DFT results

crystal & symmetry & case & method & remark & result & measured \\
\hline
Ga$_{2}$PN & No. 26 & - & DFT (LDA) & doubtful: the gap is so narrow that the bands may be crossed or inverted & calculated band gap 0.12 eV & - \\
Zr$_{5}$Ni$_{4}$Al & No. 83 & - & DFT (r2SCAN) & - & volume 17.0 Å³ per atom & - \\
Na2Hg2GeSn & P-6m2 & - & r2SCAN+SOC & - & volume 23.6 Å³ per atom & - \\
Zr$_{3}$TiC$_{2}$Sn$_{2}$ & No. 156 & - & optB86b-vdW & - & density of states within about 0.2 eV of the Fermi level 0.441 states/eV per atom & - \\
Zr2MoGe6 & C222 & - & DFT (r2SCAN) & - & elastic Debye temperature 462.7 K & - \\
RaP$_{2}$O$_{6}$ & No. 162 & - & M05 & - & calculated smallest direct gap 7.238 eV & - \\
CuInSb & I4mm & - & hybrid DFT (HSE06) & - & formation energy 0.13 eV per atom & - \\
ordered Sb$_{4}$Se$_{0.5}$S$_{2.5}$ & No. 12 & - & r2SCAN+D3(BJ) & - & volume 26.6 Å³ per atom & - \\
Al7N3Sb2As2 & P1 & - & PBEsol+D3 & doubtful: it includes the strain energy of another functional's geometry & formation energy -0.52 eV per atom & - \\
Na$_{2}$AgAuTe$_{2}$ & No. 187 & - & PET-OMat-S (machine-learned potential) & without LO-TO splitting & highest zone-center phonon frequency 148 cm⁻¹ & - \\
Ba$_{2}$ZnF$_{6}$ & No. 139 & ε$_{biax}$ = -3% in the (110) plane, all other strains zero & DD-RSH-CAM & - & calculated band gap 10.99 eV & - \\
Ba$_{3}$CaPb$_{2}$O$_{8}$ & No. 164 & - & MACE-MPA-0 (machine-learned potential) & - & volume 19.3 Å³ per atom & - \\
chlorine azide & No. 36 & at 1 gigapascals & HSE06+BSE & - & binding energy of the lowest direct exciton 3.314 eV; energy of the lowest bright exciton 2.345 eV & - \\
TiTa$_{4}$Mn$_{5}$ & No. 123 & - & r2SCAN-L & - & formation energy -0.27 eV per atom & - \\
Lu2Si2O7 & Fd-3m & on the lattice of Sc2Si2O7 & DFT (r2SCAN) & - & calculated band gap 5.76 eV & unstrained Lu2Si2O7 (C2/m): optical gap 7.15 eV (10 K, exciton peak in synchrotron VUV luminescence excitation) \\
ordered PuSe$_{0.25}$S$_{0.75}$ & No. 221 & +0.8% isotropic strain within the (001) plane & HSEsol & - & largest spin moment on one atom 5.130 μB & - \\
EuPtGe$_{3}$ & No. 107 & [100]–[001] shear strain: +1.5% & DFT (r2SCAN) & - & net magnetic moment 1.36 μB per atom & unstrained EuPtGe3 (BaNiSn3-type tetragonal, I4mm): saturation moment per atom 1.3 μB (single crystal, in a saturating field, 1.85 K, magnetisation) \\
TaCu$_{3}$ & No. 59 & - & DFT (r2SCAN) & - & reflectance at 589 nm 54.28 %; refractive index at 589 nm 3.743; extinction coefficient at 589 nm 3.201; refractive index at 193 nm 1.328; extinction coefficient at 193 nm 2.341 & - \\
Al2PAs & R-3m & - & DFT (r2SCAN) & - & calculated smallest direct gap 0.874 eV & - \\
lead ferrotantalate & No. 123 & - & OFR2 & not the ground state; doubtful: it includes the strain energy of another functional's geometry & formation energy -1.86 eV per atom & - \\
BeMg$_{2}$SeTe$_{2}$ & No. 44 & +1.2% isotropic strain within the (010) plane & PET-OMat-S (machine-learned potential) & - & energy relative to the unstrained cell 1.935 meV/atom; mean in-plane stress, positive in tension 0.901 GPa & - \\
9R-barium metasilicate & - & +0.75% isotropic strain within the (0001) plane & DFT (r2SCAN) & - & mean electron effective mass 0.41 electron masses & - \\
KInP$_{2}$S$_{7}$ & No. 5 & at 2 gigapascals & DFT (r2SCAN) & - & lattice constant a 8.669 Å; lattice constant b 9.876 Å; lattice constant c 6.114 Å; density 2.820 g/cm³; mean distance to the nearest neighbour 2.193 Å; shortest distance from K to its first shell of neighbours 3.320 Å & KInP2S7 (C2): a = 8.751, b = 9.969 Å (X-ray diffraction, on the paper's own axes); KInP2S7 (phase not stated) at ambient pressure: density 2.686 g/cm³ (single crystal, calculated from X-ray cell) \\
La3CuSnSe7 & P63 & - & DFT (r2SCAN) & - & mean electron effective mass 0.69 electron masses & - \\
strontium iron molybdenum oxide & No. 87 & - & PBEsol+SOC & - & density of states within about 0.2 eV of the Fermi level 0.181 states/eV per atom; largest spin moment on one atom 3.696 μB; largest orbital moment on one atom, in size 0.048 μB & - \\
ZnPbTi4N2 & P-6m2 & +0.8% biaxial strain in the (0001) plane & DFT (r2SCAN) & - & lattice constant a 3.124 Å; lattice constant c 13.41 Å; density 7.208 g/cm³; mean distance to the nearest neighbour 2.300 Å; shortest distance from Ti to its first shell of neighbours 2.093 Å; longest distance from Ti to its first shell of neighbours 2.102 Å & - \\
Gd2Sc2O & P4/mmm & at 8 GPa & hybrid DFT (HSE06) & - & net magnetic moment 2.85 μB per atom & - \\
CuPt-ordered GaP$_{0.5}$As$_{0.5}$ & - & at 1 gigapascals & DFT (r2SCAN) & - & hole mass (harmonic mean over directions) 0.180 m_e & - \\
In3GaBSb5 & R3m & -3% uniaxial strain along [0001] & MVS & - & density of states within about 0.2 eV of the Fermi level 0.055 states/eV per atom & - \\
Ag$_{2}$CdSiSe$_{3}$Te & No. 8 & at 1 gigapascals & hybrid DFT (HSE06) & - & volume 26.7 Å³ per atom & - \\
In$_{2}$AlSe$_{4}$ & No. 121 & - & MS-PBEl & - & volume 30.9 Å³ per atom & - \\
alpha-PbO2 & Pbcn & -2.4% uniaxial strain along [100], other dimensions held & BEEF-vdW & - & energy relative to the unstrained cell 4.556 meV/atom; uniaxial stress, positive in tension -3.829 GPa & - \\